DFT results

Measurements on PbO2 (P42/mnm) find a = 4.952, c = 3.386 Å (plattnerite) and a density of 9.375 g/cm³ (plattnerite, given as specific gravity). At the r2SCAN level, β-plumbic oxide (P4₂/mnm) shows a lattice constant a of 4.993 Å, a lattice constant c of 3.414 Å, a density of 9.335 g/cm³ and a mean distance to the nearest neighbour of 2.169 Å.

At the PBEsol level, Ti₂CuAl (I4/mmm) shows a lattice constant a of 3.862 Å, a lattice constant c of 7.873 Å, a density of 5.267 g/cm³ and a mean distance to the nearest neighbour of 2.731 Å.

Experiment gives unstrained Ti (cph, P63/mmc) a = 2.95, c = 4.68 Å. Experiment gives unstrained Ti (hexagonal, P63/mmc) a density of 4.54 g/cm³. At the PBEsol level, alpha-Ti (P63/mmc) (-1.5% biaxial strain in the (0001) plane) shows a lattice constant a of 2.858 Å, a lattice constant c of 4.648 Å, a density of 4.837 g/cm³, a mean distance to the nearest neighbour of 2.850 Å, a shortest distance from Ti to its first shell of neighbours of 2.850 Å and a longest distance from Ti to its first shell of neighbours of 2.858 Å.

In the lab, PbSe (Fm-3m) shows a = 6.117 Å (NaCl type, 300 K) and a density of 8.15 g/cm³ (cubic). At the PBEsol level, rock-salt PbSe (Fm-3m) shows a lattice constant a of 6.098 Å, a density of 8.384 g/cm³ and a mean distance to the nearest neighbour of 3.049 Å.

In experiments on CdSe (F-43m), a = 6.04 Å (zincblende) and the density is 5.66 g/cm³ (zinc blende). According to PBEsol, zinc-blende cadmium(II) selenide (F-43m) has a lattice constant a of 6.090 Å, a density of 5.628 g/cm³, a mean distance to the nearest neighbour of 2.637 Å, a shortest distance from Se to its first shell of neighbours of 2.637 Å and a longest distance from Se to its first shell of neighbours of 2.637 Å.

At the PBEsol level, NbMo₃ (Cmmm) shows a lattice constant a of 3.155 Å, a lattice constant b of 4.482 Å, a lattice constant c of 8.945 Å, a density of 9.997 g/cm³ and a mean distance to the nearest neighbour of 2.702 Å.

According to r2SCAN, ScInN2 (P4/nmm) has a lattice constant a of 3.245 Å, a lattice constant c of 9.183 Å, a density of 6.448 g/cm³ and a mean distance to the nearest neighbour of 2.249 Å.

As measured, Li2S (Fm-3m) at ambient pressure has a density of 1.64 g/cm³. As measured, Li2S (fluorite, Fm-3m) at ambient pressure has a = 5.71 Å (X-ray diffraction). According to PBEsol, antifluorite dilithium sulfide (Fm-3m) (under an applied pressure of 20 GPa) has a lattice constant a of 5.155 Å, a density of 2.227 g/cm³, a mean distance to the nearest neighbour of 2.232 Å, a shortest distance from Li to its first shell of neighbours of 2.232 Å, a longest distance from Li to its first shell of neighbours of 2.232 Å and a change in volume of -24.26 %.

In the lab, SiC (2H wurtzite, P63mc) at ambient pressure shows a density of 3.2 g/cm³ (single crystal, X-ray density, X-ray diffraction). In the lab, SiC (2H, P63mc) at ambient pressure shows a = 3.08 Å (approximate value). According to PBEsol, 2H-carborundum (under an applied pressure of 2 GPa) has a lattice constant a of 3.067 Å, a lattice constant c of 5.032 Å, a density of 3.250 g/cm³, a mean distance to the nearest neighbour of 1.878 Å, a shortest distance from C to its first shell of neighbours of 1.878 Å and a longest distance from C to its first shell of neighbours of 1.891 Å.

Experimentally, PtCu3 (ordered Cu3Au type, Pm-3m) at ambient pressure has a = 3.682 Å. At the PBEsol level, L12 PtCu₃ (under an applied pressure of 12 GPa) shows a lattice constant a of 3.603 Å, a density of 13.69 g/cm³, a mean distance to the nearest neighbour of 2.548 Å, a shortest distance from Pt to its first shell of neighbours of 2.548 Å, a longest distance from Pt to its first shell of neighbours of 2.548 Å and a change in volume of -5.152 %.

Experiment gives PbS (galena, Fm-3m) at ambient pressure a = 5.936 Å and a density of 7.58 g/cm³ (specific gravity). According to r2SCAN, rock-salt lead monosulfide (under an applied pressure of 3 GPa) has a lattice constant a of 5.882 Å, a density of 7.808 g/cm³, a mean distance to the nearest neighbour of 2.941 Å, a shortest distance from Pb to its first shell of neighbours of 2.941 Å, a longest distance from Pb to its first shell of neighbours of 2.941 Å and a change in volume of -4.579 %.

As measured, SrF2 (fluorite, Fm-3m) at ambient pressure has a = 5.802 Å (powder, raw material, X-ray diffraction) and a density of 4.24 g/cm³. According to PBEsol, fluorite-type strontium difluoride (under an applied pressure of 12 GPa) has a lattice constant a of 5.526 Å, a density of 4.946 g/cm³, a mean distance to the nearest neighbour of 2.393 Å, a shortest distance from F to its first shell of neighbours of 2.393 Å, a longest distance from F to its first shell of neighbours of 2.393 Å and a change in volume of -11.59 %.

In experiments on ScSe (Fm-3m), a = 5.437 Å (diffraction). At the PBEsol level, B1 scandium monoselenide shows a lattice constant a of 5.393 Å, a density of 5.248 g/cm³, a mean distance to the nearest neighbour of 2.696 Å and a mean distance from Se to its 6 nearest neighbours of 2.696 Å.

In the lab, TaB2 (P6/mmm) at ambient pressure shows a density of 12.4 g/cm³ (ceramic, listed as bulk density). In the lab, TaB2 (hexagonal, P6/mmm) at ambient pressure shows a = 3.088, c = 3.226 Å. According to PBEsol, AlB2-type TaB2 (P6/mmm) (at 4 GPa) has a lattice constant a of 3.074 Å, a lattice constant c of 3.270 Å, a density of 12.57 g/cm³, a mean distance to the nearest neighbour of 1.987 Å, a shortest distance from Ta to its first shell of neighbours of 2.413 Å and a longest distance from Ta to its first shell of neighbours of 2.413 Å.

In experiments on ScAuGe (P63mc), a = 4.308, c = 6.846 Å (X-ray diffraction). According to PBEsol, ScAuGe (P63mc) has a lattice constant a of 4.310 Å, a lattice constant c of 6.785 Å, a density of 9.568 g/cm³, a mean distance to the nearest neighbour of 2.659 Å, a shortest distance from Au to its first shell of neighbours of 2.576 Å and a longest distance from Au to its first shell of neighbours of 2.826 Å.

In experiments on Nb2SC (P63/mmc), a = 3.299 Å (293 K, powder XRD). According to PBEsol, Nb₂SC MAX phase has a lattice constant a of 3.268 Å, a lattice constant c of 11.56 Å, a density of 7.139 g/cm³ and a mean distance to the nearest neighbour of 2.291 Å.

Experiment gives unstrained ZnO (P63mc) a = 3.24, c = 5.18 Å (298 K). Experiment gives unstrained ZnO (zincite, P63mc) a density of 5.68 g/cm³ (from specific gravity). According to PBEsol, wurtzite zinc monoxide (P6₃mc) (-1.6% isotropic strain within the (0001) plane) has a lattice constant a of 3.180 Å, a lattice constant c of 5.300 Å, a density of 5.824 g/cm³, a mean distance to the nearest neighbour of 1.960 Å, a shortest distance from O to its first shell of neighbours of 1.960 Å and a longest distance from O to its first shell of neighbours of 1.964 Å.

Experimentally, CaS (oldhamite, Fm-3m) at ambient pressure has a density of 2.58 g/cm³ (298 K). Experimentally, CaS (rock salt, Fm-3m) at ambient pressure has a = 5.689 Å (298 K, X-ray diffraction). According to PBEsol, rock-salt CaS (Fm-3m) (at 4 GPa) has a lattice constant a of 5.525 Å, a density of 2.841 g/cm³, a mean distance to the nearest neighbour of 2.762 Å, a shortest distance from Ca to its first shell of neighbours of 2.762 Å, a longest distance from Ca to its first shell of neighbours of 2.762 Å and a change in volume of -5.584 %.

According to PBEsol, In₂AlN₃ (I-4m2) has a lattice constant a of 3.371 Å, a lattice constant c of 14.39 Å, a density of 6.063 g/cm³, a mean distance to the nearest neighbour of 2.037 Å, a shortest distance from N to its first shell of neighbours of 1.935 Å and a longest distance from N to its first shell of neighbours of 2.149 Å.

Experimentally, ScS (Fm-3m) at ambient pressure has a density of 3.66 g/cm³ (x-ray). Experimentally, ScS (NaCl type, Fm-3m) at ambient pressure has a = 5.199 Å (298 K). According to PBEsol, rock-salt ScS (Fm-3m) (at 2 GPa) has a lattice constant a of 5.117 Å, a density of 3.819 g/cm³, a mean distance to the nearest neighbour of 2.558 Å, a shortest distance from S to its first shell of neighbours of 2.558 Å, a longest distance from S to its first shell of neighbours of 2.558 Å and a change in volume of -1.722 %.

When NbN (fcc, Fm-3m) at ambient pressure is measured, the density is 8.47 g/cm³. When NbN (δ', anti-NiAs type, P63/mmc) at ambient pressure is measured, a = 2.968, c = 5.535 Å (nominal formula, NbNx). At the PBEsol level, delta′-niobium(III) nitride (P6₃/mmc) (under an applied pressure of 12 GPa) shows a lattice constant a of 2.927 Å, a lattice constant c of 5.447 Å, a density of 8.788 g/cm³, a mean distance to the nearest neighbour of 2.170 Å, a shortest distance from Nb to its first shell of neighbours of 2.170 Å and a longest distance from Nb to its first shell of neighbours of 2.170 Å.

According to PBEsol, Ti2VCN2 (I4mm) has a lattice constant a of 2.959 Å, a lattice constant c of 12.59 Å, a density of 5.628 g/cm³ and a mean distance to the nearest neighbour of 2.060 Å.

Measurements on unstrained TiO2 (anatase, I41/amd) find a = 3.785, c = 9.514 Å and a density of 3.9 g/cm³. According to PBEsol, anatase titanium(IV) oxide (I4₁/amd) (+1.5% isotropic strain within the (110) plane) has a lattice constant a of 3.771 Å, a lattice constant c of 9.707 Å, a density of 3.845 g/cm³, a mean distance to the nearest neighbour of 1.934 Å, a shortest distance from O to its first shell of neighbours of 1.934 Å and a longest distance from O to its first shell of neighbours of 1.996 Å.

As measured, YIr (Pm-3m) has a = 3.4 Å. According to PBEsol, CsCl-type YIr has a lattice constant a of 3.384 Å, a density of 12.05 g/cm³ and a mean distance to the nearest neighbour of 2.931 Å.